Simulation summary

SCAN gives the (112̄0) surface of hexagonal LaCuOS (lanthanum copper oxysulfide) (space group #187) (8.0 Å thin film) an ionization potential of 3.4 eV. DFT (LDA) gives alpha-tantalum hemicarbide an average DOS within approximately ±0.2 eV of the Fermi level of 0.238 states/eV per atom and an average Fermi velocity of 4.120 10⁵ m/s. DFT-PBEsol predicts that the (010) surface of cotunnite (PbCl2) (space group Pnma) (6.7 Å film) has an EA of 4.5 eV. DFT-HSE06 gives zincblende gallium arsenide a computed band gap of 1.0 eV. In the lab, it shows a band gap of 1.42 eV (296 K, photoluminescence peak). vdW-DF-cx gives the (001) surface of rocksalt lutetium bismuthide (12.3 Å thin film) an average DOS within approximately ±0.2 eV of the Fermi level of 0.147 states/eV per atom. DFT-PBE predicts that the (010) surface of monoclinic gallium aluminum sulfide (Ga₃AlS₆) (space group #8) (5.5 Å thin film) (remark: doubtful: the cells may differ in a second way, such as a distortion that only some of them made, so their differences needn't come from the stated change) has a computed band gap of 1.3 eV. DFT (LDA) gives substitutional C on the N site (site 4 of 4) in α-silicon nitride (1 of 16 replaced) (remark: doubtful: it includes the strain energy of another functional's geometry) a ΔE_sub of 4.9 eV. DFT-HSE06 predicts that a neutral Sc vacancy in rhombohedral indium scandium gallium oxide (In₂ScGaO₆) (space group #146) (40 atoms/cell) has a computed largest spacing between adjacent energy levels near the Fermi level of 2.289 eV, a computed electronic gap between occupied and empty levels of 0.919 eV, a net spin magnetization integrated over the cell of 3 Bohr magnetons and a largest atomic spin magnetic moment of 0.614 Bohr magnetons. DFT-r2SCAN gives a neutral Zn vacancy in KZnP (space group P63/mmc) (under -1% of biaxial strain in the (0001) plane, 24-atom cell, from the pure elements) (remark: doubtful: it includes the strain energy of another functional's geometry) an E_form of 2.5 eV. DFT-PBEsol gives the (100) surface of tetragonal intermetallic SrAl₄ (space group #139) (8.8 Å thin film) an average DOS within approximately ±0.2 eV of the Fermi level of 0.411 states/eV per atom. DFT-PBE gives monoclinic Ge₂Bi₂Te₅ (space group #8) a V/N of 34 Å³/atom. DFT-PBEsol predicts that tetragonal titanium tantalum oxide (TiTaO₄) (space group #109) has a unit cell dimension a of 6.682 Å, a length of lattice vector c of 5.978 Å, a D_calc of 7.287 g/cc, an average nearest-neighbor distance ⟨d_NN⟩ of 1.989 Å and a shortest interatomic distance of 1.972 Å. DFT-PBEsol gives the (10-11) surface of PbSb2O6-type SrSb2O6 (space group P-31m) (7.0 Å film) an average nearest-neighbor distance ⟨d_NN⟩ of 2.016 Å, a z_max − z_min of the slab's atomic positions of 5.565 Å and a shortest interatomic distance of 1.873 Å. DFT-PBEsol gives NaCdO2 (space group R-3m) (remark: doubtful) an average DOS within approximately ±0.4 eV of the Fermi level of 0.935 states/eV per atom. DFT-PBEsol gives substitutional As on the Te site (next to 3 Cd and 1 Mg) in rhombohedral magnesium cadmium telluride (MgCdTe₂) (space group #160) (+0.75% equibiaxial strain in (0001) ∥ cubic {111}, replacing 1 in every 14) a computed largest spacing between adjacent energy levels near the Fermi level of 1.100 eV and a computed electronic gap between occupied and empty levels of 0.000 eV. HSE06@PBE predicts that cubic Cs₃TeF (space group #221) has a computed largest spacing between adjacent energy levels near the Fermi level of 2.837 eV and a computed electronic gap between occupied and empty levels of 2.837 eV. SevenNet-l3i5 (machine-learned potential) predicts that the (0001) surface of rhombohedral indium gallium oxide (InGaO₃) (space group #148) (4.8 Å thin film) has an E_surf of 1.1 J/m2. DFT-PBE gives the (110) surface of MgHgS2 (space group P4/mmm) (8.1 Å film) an average nearest-neighbor distance ⟨d_NN⟩ of 2.644 Å, a z_max − z_min of the slab's atomic positions of 5.718 Å and a shortest interatomic distance of 2.506 Å. r²SCAN+rVV10 gives an atomically thin sheet of trigonal TiAsCl (space group #156) (3L) (remark: doubtful) an ionization potential of 5.0 eV. PW91 predicts that the (001) surface of β-manganese dioxide (space group #136) (7.1 Å thin film) (remark: not the ground state) has a magnetic moment per atom of 0.8 μ_B/atom. DFT-PBEsol gives the (112̄0) surface of trigonal Ga₂AlP₂As (space group #156) (5.9 Å thin film) an average nearest-neighbor distance ⟨d_NN⟩ of 2.357 Å, a z_max − z_min of the slab's atomic positions of 4.535 Å and a shortest interatomic distance of 2.317 Å. HSEsol predicts that monoclinic ZrTiO₄ (zirconium titanate) (space group #13) has a computed smallest direct gap of 4.276 eV. When ZrTiO4 (alloy, Pbcn) is measured, the band gap is 3.65 eV (diffuse reflectance at room temperature). optB88-vdW gives the (100) surface of monoclinic scandium aluminum nitride (Sc₄AlN₅) (space group #12) (4.5 Å thin film) (remark: doubtful: it includes the strain energy of another functional's geometry) an E_surf of 3.9 J/m2. DFT-PBEsol predicts that the (001) surface of PtCu2Al2 (space group C2/m) (13.4 Å film) (remark: doubtful: it includes the strain energy of another functional's geometry) has an E_surf of 1.6 J/m2. DFT-PBE gives the (112̄0) surface of hexagonal lanthanum gold tin arsenide (La₂Au₂SnAs) (space group #187) (7.0 Å thin film) an E_surf of 0.8 J/m2. DFT-PBE gives rhombohedral indium gallium aluminum oxide (InGaAl₂O₆) (space group #155) a D_calc of 5.443 g/cc, an average nearest-neighbor distance ⟨d_NN⟩ of 1.949 Å, a unit cell dimension a of 5.095 Å, a length of lattice vector c of 27.23 Å and a mean bond length at the In site for 6-fold coordination of 2.153 Å. PET-OMat-S (machine-learned potential) gives the (100) surface of tetragonal Pb₂SSe (space group #129) (4.3 Å thin film) an E_surf of 0.2 J/m2. DFT (LDA) predicts that an atomically thin sheet of monoclinic HfZrSe₂Te₂ (space group #10) (1-layer slab) has a work function of 5.2 eV. r²SCAN+rVV10 gives Al substituting for Zn in CuZn2GaS4 (space group I-42m) (1 in 8) a ΔE_sub of 1.2 eV. RPBE gives the (110) surface of zinc-blende SiGe (space group F-43m) (11.9 Å film, hydrogen-capped) an ionization potential of 4.5 eV. DFT-PBE gives the (112̄0) surface of rhombohedral titanium nickel silicide (TiNiSi₄) (space group #166) (5.5 Å thin film) an average DOS within approximately ±0.2 eV of the Fermi level of 0.587 states/eV per atom. r²SCAN+SOC predicts that the (101) surface of tetragonal intermetallic RbAu₄In₂ (space group #140) (9.1 Å thin film) has a computed band gap of 0.0 eV.